Computed values

Crystal & Space group & System & Theory & Remark & Result & experiment \\
\hline
Ga4Al4P7Sb & Pm & - & DFT-PBEsol & - & atomic volume 21.2 Å3/atom & - \\
Ba$_3$TaHf$_2$O$_9$ & P4/mmm & - & DFT-PBEsol & doubtful: it includes the strain energy of another functional's geometry & E$_{form}$ -3.29 eV per atom & - \\
MgFeO$_2$ & Pmmm & +1% biaxial strain in the (001) plane & DFT-PBEsol & - & largest atomic spin magnetic moment 3.375 μB & - \\
barium tritelluride & P-42$_1$m & +1.2% uniaxial strain along [100] & PBEsol+SOC & - & theoretical E$_g$ (direct) 0.757 eV & - \\
HfTaNb4N6 & P3m1 & - & DFT (LDA) & doubtful: it includes the strain energy of another functional's geometry & E$_{form}$ -1.58 eV per atom & - \\
ZrPCl & P-4m2 & at 1 GPa & vdW-DF-cx & - & electron effective mass 0.21 m₀ & - \\
SnTiMoTe$_6$ & Cm & - & DFT-PBEsol & doubtful & DOS within ~0.2 eV of E$_F$ 0.500 states/eV per atom & - \\
RhO2 & - & sheet, +2% biaxial strain in its plane & DFT-r2SCAN & - & vacuum work function 7.13 eV & - \\
aluminum phosphate & P-42$_1$m & - & DFT-PBEsol & - & atomic volume 8.2 Å3/atom & AlPO4 (P3121): volume = 12.86 Å³/atom (diffraction) \\
In$_5$GaP$_6$ & P-4m2 & -1% uniaxial strain along [001] & DFT-PBEsol & - & lattice parameter a 4.114 Å; c 17.25 Å; ρ$_{calc}$ 4.719 g/cc; average nearest-neighbour interatomic distance 2.499 Å; distance from gallium to the closest atom in its first coordination shell 2.407 Å; distance from Ga to its farthest first-shell neighbor 2.407 Å & - \\
ScN & P63/mmc & started as NiAs type & DFT-r2SCAN & doubtful: it includes the strain energy of another functional's geometry & ΔE relative to the B1 phase 348.7 meV per atom & - \\
Sr$_2$ScTaO$_6$ & P4/mmm & - & MACE-MPA-0 (machine-learned potential) & - & elastic constant C$_{44}$ 69.89 GPa; Poisson's ratio (Voigt–Reuss–Hill average) 0.258; isotropic aggregate V$_P$ 6.705 km s⁻¹; aggregate shear-wave velocity V$_S$ 3.830 km s⁻¹; Debye temperature Θ$_D$ from the average sound velocity 529.3 K & - \\
Ta$_5$NbSb$_2$ & P-4m2 & -2% biaxial strain in the (001) plane & DFT-r2SCAN & - & DOS within ~0.2 eV of E$_F$ 0.320 states/eV per atom; strain-induced change in total energy 20.54 meV per atom; half-trace of the in-plane stress tensor (compression negative) -9.251 GPa & - \\
alpha-zinc phosphide & - & +1.6% uniaxial strain along [100] & DFT-PBE & - & theoretical E$_g$ (direct) 0.245 eV & unstrained Zn3P2 (tetragonal, P42/nmc): band gap = 1.5 eV (direct) \\
tungsten mononitride & P6$_3$mc & - & PET-OMat-S (machine-learned potential) & - & atomic volume 10.2 Å3/atom & WN (P-6m2): volume = 10.23 Å³/atom (diffraction) \\
EuZnGe & Immm & - & DFT-PBEsol & - & net spin moment 2.33 μB/atom & EuZnGe (hexagonal ZrBeSi-type, P63/mmc): saturation moment per atom = 2.333 μB (single crystal, in a saturating field, 1.8 K, SQUID magnetometry) \\
zirconium trichloride & P6$_3$/mcm & +2% biaxial strain in the (11-20) plane, other dimensions held & PBE+D3(BJ) & - & average nearest-neighbour interatomic distance 2.551 Å; distance from chlorine to the closest atom in its first coordination shell 2.550 Å; distance from Cl to its farthest first-shell neighbor 2.552 Å & - \\
Sn$_2$HfTiO$_6$ & Amm2 & - & DFT-PBEsol & without LO-TO splitting & top zone-centre optical mode 730 cm-1 & - \\
InGaO$_3$ & R-3 & -2% biaxial strain in the (0001) plane & SevenNet-l3i5+D3(BJ) (machine-learned potential) & - & lowest Γ-point phonon frequency excluding acoustic modes (imaginary reported as negative) 133.2 cm-1 & - \\
Fe$_3$AuNi$_8$ & Pmmm & - & DFT-r2SCAN & doubtful & net spin moment 1.27 μB/atom & - \\
W$_2$O$_3$S$_3$ & Cmm2 & -0.5% uniaxial strain along [010] & PBE+D3(BJ) & - & theoretical bandgap energy 0.00 eV & - \\
In$_2$GaAs$_3$ & Imm2 & +2.25% shear strain between [001] and [100] & DFT-PBE & - & average nearest-neighbour interatomic distance 2.549 Å; distance from indium to the closest atom in its first coordination shell 2.651 Å; distance from In to its farthest first-shell neighbor 2.677 Å & - \\
Ga$_2$NP & P3m1 & - & DFT-PBEsol & - & atomic volume 15.5 Å3/atom & - \\
Pb$_3$ZrNb$_2$O$_9$ & P4/mmm & +1% biaxial strain in the (001) plane & PET-OMat-S (machine-learned potential) & - & strain-induced change in total energy 2.875 meV per atom; half-trace of the in-plane stress tensor (compression negative) 3.183 GPa & - \\